| Compound | Symmetry | System | Theory | Remark | Result | lab value |
|---|---|---|---|---|---|---|
| In4BAs2PSb2 | Cm | -2.4% biaxial strain in the (001) plane, other dimensions held | r²SCAN+D3(BJ)-ATM | - | E_strain 14.58 meV/atom; average in-plane stress (σ_xx + σ_yy)/2 (tensile > 0) -3.862 GPa | - |
| K2Li2SnTe4 | Fmm2, No. 42 | +3.6% biaxial strain parallel to (001), zero out-of-plane strain | PBEsol | - | E_strain 10.39 meV/atom; average in-plane stress (σ_xx + σ_yy)/2 (tensile > 0) 1.383 GPa | - |
| KHBr2 | R-3m, No. 166 | - | r2SCAN | without LO-TO splitting | highest phonon wavenumber at q = 0 (without LO–TO splitting) 836 cm⁻¹ | - |
| Cs2PoI6 | I4/m | - | PBEsol | - | lowest zone-center optical phonon frequency (negative if imaginary) 11.60 cm⁻¹; average electronic part of the relative permittivity 5.488; long-wavelength index of refraction (isotropic average) 2.343; optical birefringence (extraordinary minus ordinary) -0.013 | - |
| Zn6S5Te | Cm, No. 8 | +2% strain applied along the [010] axis | Stillinger-Weber (force field) | without LO-TO splitting | highest phonon wavenumber at q = 0 (without LO–TO splitting) 454 cm⁻¹ | - |
| ScInN2 | P4/nmm | -0.75% biaxial strain in the (001) plane | r2SCAN | - | calculated direct band gap 0.997 eV | - |
| Zn2AlGaP2O2 | Pc, No. 7 | - | r2SCAN | - | average electronic part of the relative permittivity 6.814; long-wavelength index of refraction (isotropic average) 2.611 | - |
| MgY3C | Pm-3m | +1% uniaxial strain along [110] | HSE06 | - | calculated E_gap 0.0 eV | - |
| ordered Ga0.5Al0.5Bi | I-42d, No. 122 | - | r2SCAN | - | E_form 0.0 eV atom⁻¹ | - |
| Ca2HgF6 | Immm, No. 71 | biaxial ε_∥ = +2.4%, (001) plane | LDA | - | calculated E_gap 2.9 eV | - |
| ordered PbSe0.25Te0.75 | Pmmm, No. 47 | - | PBEsol | - | E_form -0.4 eV atom⁻¹ | - |
| Cd2InPN4 | Pmn21, No. 31 | at the lattice parameters of Mg2InPN4 | r²SCAN+D4 | - | lowest zone-center optical phonon frequency (negative if imaginary) 60.23 cm⁻¹ | - |
| Sr2AuAs | R-3m, No. 166 | - | r2SCAN | - | volumetric mass density 5.706 g/cc; average nearest-neighbor distance ⟨d_NN⟩ 3.147 Å; a 4.631 Å; lattice parameter c 21.02 Å; average nearest-neighbor distance at the 6-coordinate As site 3.093 Å | - |
| ordered ZnS0.5Te0.5 | C2, No. 5 | - | DSH | - | calculated E_gap 2.2 eV | ZnS0.5Te0.5 (alloy): band gap 2.36 eV |
| Ba2AuAs | Fm-3m, No. 225 | - | PBEsol | - | calculated E_gap 0.5 eV | - |
| W5Ru | Cmmm, No. 65 | - | PBEsol | - | density of electronic states g(E) within roughly 0.2 eV on either side of the Fermi level 0.870 states/eV per atom; arithmetic mean of the Voigt and Reuss shear moduli 130.8 GPa; Young's modulus (Voigt–Reuss–Hill average) 345.2 GPa; direction-averaged Drude plasma frequency 6.835 eV; ρ_0λ averaged over transport directions 6.441 10⁻¹⁶ Ω m²; polycrystalline Poisson's ratio ν (Hill average) 0.319 | - |
| SrCuSeF | P4/nmm, No. 129 | +1% strain applied along the [110] axis | WC | - | calculated E_gap 1.1 eV | SrCuSeF (P4/nmm): band gap 2.8 eV (film, UV-vis-NIR optical transmission) |
| HgGa2PbBr4 | C2/m, No. 12 | - | r²SCAN+SOC | - | mean atomic volume 31 Å3/atom | - |
| Mg2CdZn3Te6 | P3m1, No. 156 | - | r²SCAN+D4 | - | lowest zone-center optical phonon frequency (negative if imaginary) 21.53 cm⁻¹; average electronic part of the relative permittivity 6.710; long-wavelength index of refraction (isotropic average) 2.591 | - |
| Fe6Ni3SiGe2 | Imm2, No. 44 | - | vdW-DF2 | - | net magnetic moment μ 1.3 μ_B/atom | - |
| ScAl2 | P6/mmm | - | PBEsol | without LO-TO splitting | highest phonon wavenumber at q = 0 (without LO–TO splitting) 384 cm⁻¹ | - |
| AuCd | P4/mmm, No. 123 | - | PBEsol | - | calculated E_gap 0.0 eV | - |
| rutile MoO2 | P42/mnm, No. 136 | - | HSE06 | - | density of electronic states g(E) within roughly 0.2 eV on either side of the Fermi level 0.073 states/eV per atom; spin polarization around the Fermi energy 100 %; maximum spin magnetic moment on a single atom 1.354 μ_B | - |
| NbF2Cl2 | P2/c, No. 13 | at 4.5 GPa | r²SCAN+D3(BJ) | - | a 4.447 Å; unit-cell edge length b 7.774 Å; lattice parameter c 4.958 Å; volumetric mass density 3.911 g/cc; average nearest-neighbor distance ⟨d_NN⟩ 2.090 Å; average nearest-neighbor distance at the 2-coordinate Nb site 1.979 Å | - |